Simulation summary

We ran r²SCAN0 on Sc₂InGaO₆ [P-3m1, trigonal] and found that its calculated E_gap is 4.9 eV.

When GaAl₂B₃N₆ [P3m1, trigonal] (+4.5% shear deformation between [11-20] and [1-100]) is calculated with GW (G₀W₀@PBE), the calculated smallest direct gap is 5.073 eV.

We ran WC on a sheet of Hf2Te2P (on the lattice of Ti2Te2P) and found that its density of states N(E) averaged over approximately E_F ± 0.2 eV is 0.426 states/eV per atom.

When HfGeO4 [P-421m] is calculated with r2SCAN, the volume per atom is 11 Å^3/atom. In experiments on HfGeO4 (I41/a), the volume is 10.34 Å³/atom (diffraction).